langbeinite-type Rb2Mg2W3O12: theory against experiment

Volume
- calculated, r2SCAN: 16.71 Å³/atom
- measured: 16.42 Å³/atom (296 K, diffraction)